Simulation summary

When ordered Cd₀.₄Zn₀.₆S (#160) is calculated with DFT (PBEsol), the energy of formation is -0.7 eV/atom.

When a sheet of NiTe (R-3m) (1 layer) is calculated with PET-OMat-S (machine-learned potential) (remark: doubtful: it includes the strain energy of another functional's geometry), the energy of formation is -0.2 eV/atom.

In the lab, BaMgC2O6 (R-3m) shows a formation enthalpy of -2351 kJ/mol (powder, 298.15 K, temperature dependence of the solubility product). When BaMgC2O6 (R-3m) is calculated with MACE-MPA-0 (machine-learned potential), the energy of formation is -2.3 eV/atom.

We ran DFT (PBE) on In₄GaAs₂Sb₃ (#160) and found that its energy of formation is -0.1 eV/atom.

When Pb4HfZrTi2O12 (Imm2) is calculated with DFT (PBE), the energy of formation is -2.4 eV/atom.

When AlInGa₂S₆ (#146) is calculated with PET-OMAD-S (machine-learned potential), the energy of formation is -0.7 eV/atom.

We ran SevenNet-0 (machine-learned potential) on Th₈CdCu₃ (#89) and found that its energy of formation is -0.1 eV/atom.

We ran DFT (r2SCAN) on InGa2AlP4 (Pm) and found that its energy of formation is -0.5 eV/atom.

When Sr₂TiSnO₆ (#87) is calculated with SCAN (remark: doubtful: it includes the strain energy of another functional's geometry), the energy of formation is -3.0 eV/atom.

We ran RPBE on BaSrSnTiO6 (Pmm2) (remark: doubtful: it includes the strain energy of another functional's geometry) and found that its energy of formation is -2.4 eV/atom.

We ran DFT (r2SCAN) on Au₂Cu (#164) (remark: doubtful: it includes the strain energy of another functional's geometry) and found that its energy of formation is 0.0 eV/atom.

When PdNiGeSi (#31) is calculated with SevenNet-l3i5 (machine-learned potential), the energy of formation is -0.4 eV/atom.

When ordered In₀.₇₅Al₀.₂₅Sb (#8) is calculated with DFT (PBE), the energy of formation is -0.1 eV/atom.

We ran DFT (PBE) on a 2D sheet of PdTa₂S₃Te₃ and found that its energy of formation is -0.6 eV/atom.

When CoAl₂ (#164) is calculated with PET-OMat-S (machine-learned potential), the energy of formation is -0.2 eV/atom.

When Mg12CdAgIn2 (I4/mmm) is calculated with DFT (LDA) (remark: doubtful: it includes the strain energy of another functional's geometry), the energy of formation is -0.1 eV/atom.

When ZrSeS₂ (#6) is calculated with PET-OMAD-S+D3(BJ) (machine-learned potential), the energy of formation is -1.3 eV/atom.

We ran PBE+D3(BJ) on a 2D sheet of HfSnS₄ (#12) (1L) and found that its energy of formation is -1.0 eV/atom.

We ran PET-OMat-S (machine-learned potential) on YRe₂SiC (#63) and found that its energy of formation is -0.5 eV/atom.

We ran PBE+D3(BJ) on ZnTlGaO₄ (#160) (remark: doubtful: it includes the strain energy of another functional's geometry) and found that its energy of formation is -1.3 eV/atom.

When WSSe (#8) is calculated with optB88-vdW (remark: doubtful: it includes the strain energy of another functional's geometry), the energy of formation is -0.7 eV/atom.

We ran DFT (r2SCAN) on LaYAg₂W₄O₁₆ (#5) (remark: doubtful: it includes the strain energy of another functional's geometry) and found that its energy of formation is -2.5 eV/atom.

We ran DFT (LDA) on ScH₂Cl (#191) and found that its energy of formation is -1.2 eV/atom.

When K₁₀Au₂As₃P (#156) is calculated with DFT (PBEsol), the energy of formation is -0.4 eV/atom.

We ran PW91 on Ta₂NbN₃ (#44) (remark: doubtful: it includes the strain energy of another functional's geometry) and found that its energy of formation is -1.4 eV/atom.

We ran DFT (PBEsol) on CdPb₂Cl₆ (#162) and found that its energy of formation is -1.1 eV/atom.

We ran PET-OMat-S (machine-learned potential) on ordered Sn₀.₁₈₇₅Si₀.₁₈₇₅Ge₀.₆₂₅ (#44) and found that its energy of formation is 0.1 eV/atom.

When GeSiO4 (P321) is calculated with DFT (LDA) (remark: doubtful: it includes the strain energy of another functional's geometry), the energy of formation is -2.4 eV/atom.

When ordered AlAs₀.₅Sb₀.₅ (#31) is calculated with PW91, the energy of formation is -0.3 eV/atom.

When MoB₄ (#71) is calculated with MACE-MPA-0 (machine-learned potential), the energy of formation is -0.2 eV/atom.

When a 2D sheet of TaWS₄ (#8) (1L) is calculated with vdW-DF-cx (remark: doubtful: it includes the strain energy of another functional's geometry), the energy of formation is -1.1 eV/atom.

When InBP₂ (#160) is calculated with PET-MAD-S 1.6 (machine-learned potential), the energy of formation is 0.1 eV/atom.